ZnBe3Se4 (space group P3m1) was studied in r2SCAN+rVV10, where its mass density equals 4.61 g/cm³, its E_compound − E_competing phases equals 38 meV per atom and its atomisation energy per atom equals 3.89 eV/atom. Li₁₇Mg₅Pd₇Ge₇Te₄ (space group R3m, no. 160) (substrate: InAs(111)) was studied in r2SCAN+rVV10, where its epitaxial strain on InAs(111) (best simple match) equals 1.7 %, its in-plane strain for the best match to the InAs(111) substrate without symmetry breaking equals 1.7 %, its ε_misfit for the best simple lattice match to InAs(111) without symmetry breaking equals 1.7 % and its MCIA on InAs(111) (mismatch ≤ 2%) equals 16 Å². cubic perovskite BaZrO₃ was studied in HSE06, where its calculated direct band gap equals 4.97 eV. Measurements on it find a smallest direct gap of 5.3 eV (cubic perovskite, Γ-Γ). SbS₂ (space group P2₁/c, no. 14) was studied in r2SCAN+rVV10, where its V/N equals 24 Å³ per atom. Within r2SCAN+U, Sr2AgCu2V3O12 (space group C2/c) (remark: the magnetic order is undecided) is found to have a magnetization M of 0.1 μ_B/atom. Within r2SCAN+U+rVV10, SrNiO3 (space group R32) is found to have a magnetization M of 0.0 μ_B/atom. Cs₂NdIO₆ (space group Fm3̄m, no. 225) was studied in r2SCAN+rVV10, where its mass density equals 6.58 g/cm³ and its E_compound − E_competing phases equals 34 meV per atom. Within PBEsol, CaZn₂Si₄As₆ (space group P312, no. 149) is found to have a B_0 of 70 GPa. Within r2SCAN, from the optical spectrum, Ca₅Al₆ (space group Cmmm, no. 65) is found to have an intraband plasma frequency of 4.31 eV. RbKHg₂Sb₂Te₅Se (space group Pmn2₁, no. 31) (temperature: 300) was studied in Boltzmann equation in r2SCAN, where its mean ratio of phonon line width to phonon frequency at 300 K (DFT-BTE, r2SCAN) equals 8.10 %. Within r2SCAN, Zr6CBr12 (space group R-3) is found to have a magnetization M of 0.0 μ_B/atom. CsIn(TeO3)BrCl (space group P-1) was studied in HSE06, where its V/N equals 26 Å³ per atom. Within HSE06, Sr₄La₄Al₆WSiO₂₄ (space group R3, no. 146) is found to have a wavenumber of the most intense Raman band calculated with HSE06 of 931 cm^-1, a HSE06-calculated scattering efficiency S of the strongest Raman band above 50 cm⁻¹ of 203.5 10⁻⁹ per cm and steradian, a total Raman scattering efficiency above 50 cm⁻¹ (HSE06, LO modes excluded) of 394.5 10⁻⁹ per cm and steradian, an area of the dominant Raman line normalised to that of the whole spectrum, from the HSE06 hybrid functional of 52 % and a highest zone-centre vibrational wavenumber from HSE06, excluding the LO shift of 931 cm^-1. Within r2SCAN, the Sc₂MgIr₂Sb₂(211) surface (space group I4̄2d, no. 122) (remark: may be polar) is found to have a specific surface energy of 1.2 J/m^2. Within HSE06, KGa5N5H (space group P3m1) is found to have a magnetization M of 0.0 μ_B/atom. Ca₃MgO (space group Pm3̄m, no. 221) was studied in isotropic Eliashberg theory in r2SCAN, where its isotropic Eliashberg T_c (r2SCAN, SOC-corrected where applicable) equals 0.0 K. the BaIn₂As₂(101̄0) surface (space group P6₃/mmc, no. 194) was studied in r2SCAN+rVV10, where its specific surface energy equals 0.7 J/m^2. Ge(TeO₃)₂ (space group P2₁/c, no. 14) was studied in the Bethe-Salpeter equation (on r2SCAN's bands, from G0W0's gap), where its calculated optical gap (first bright exciton, based on the G₀W₀ band gap) equals 5.31 eV. Y₂Te₃ (space group C2/m, no. 12) was studied in rev-vdW-DF2, where its V/N equals 34 Å³ per atom. ilmenite-type MgGeO₃ (space group R3̄, no. 148) was studied in r2SCAN, where its elastic shear modulus equals 108 GPa and its Young's modulus E equals 271 GPa. The (10-13) surface of Hf3TiB2C3 (space group P3m1) was studied in r2SCAN, where its specific surface energy equals 2.1 J/m^2. V2Mn3Fe4AlSi2 (space group P-3m1) (double counting: fixed, bands: r2scan, kelvin: 600) was studied in r2SCAN+DMFT at 600 K with a fixed double counting, paramagnetic, with an assumed rate for phonons (remark: with mostly assumed scattering), where its Seebeck coefficient S of the paramagnetic phase at T = 600 K from DMFT equals 67 μV/K. Within r2SCAN+rVV10, Be₃N₂ (space group R3m, no. 160) is found to have a mass density of 2.71 g/cm³, an E_compound − E_competing phases of 53 meV per atom and an atomisation energy per atom of 5.46 eV/atom. In the lab, Be3N2 (α, cubic, Ia-3) shows a density of 2.71 g/cm³ (theoretical). Mg3Hg (space group Pm-3m) was studied in r2SCAN, where its V/N equals 21 Å³ per atom. In the lab, Mg3Hg (R32) shows a volume of 21.68 Å³/atom (diffraction). Within strained cells' levels (r2SCAN, without spin-orbit coupling), Au2SbAsTe2 (space group Cc) (temperature: 600, bands: hse06, carriers: electrons, doping: 19) is found to have an electron deformation potential of 2.2 eV. Within r2SCAN, ZnGa₃ON₃ (space group P3m1, no. 156) is found to have a magnetization M of 0.0 μ_B/atom. Zn₄In₂As₃I₅ (space group Pmm2, no. 25) was studied in r2SCAN+rVV10, where its elastic shear modulus equals 16 GPa and its Young's modulus E equals 41 GPa. Within DD-r2SCANH with spin-orbit coupling, Rb₃MgTiBr₉ (space group P6₃, no. 173) is found to have a calculated energy band gap of 4.0 eV. Within r2SCANh, CsLu4Ga3Sn2O15 (space group P3) is found to have a V/N of 15 Å³ per atom. Within anisotropic Eliashberg theory in r2SCAN, Mo3GeB4 (space group P-6m2) (spin-orbit: if heavy) is found to have an anisotropic Eliashberg T_c (r2SCAN, with any spin-orbit correction) of 7.3 K. Within perturbation theory (r2SCAN), HgAs₂ (space group P4₃2₁2, no. 96) (temperature: 600, bands: hse06, carriers: electrons, doping: 19) is found to have an electronic contribution to the dielectric constant as entered in AMSET of 14.4. Within Boltzmann equation in r2SCAN+U, Tb₂CrTaO₇ (space group P4₁22, no. 91) (temperature: 300) (remark: without scattering by spins) is found to have a r2SCAN+U direction-averaged lattice thermal conductivity κ_L at 300 K of 1.28 W/(m K), a lattice thermal conductivity along the least conductive direction at 300 K (BTE, r2SCAN+U) of 1.21 W/(m K) and a ratio of κ_ph along the most conductive direction to that along the least conductive (300 K, Boltzmann equation, r²SCAN+U) of 1.17.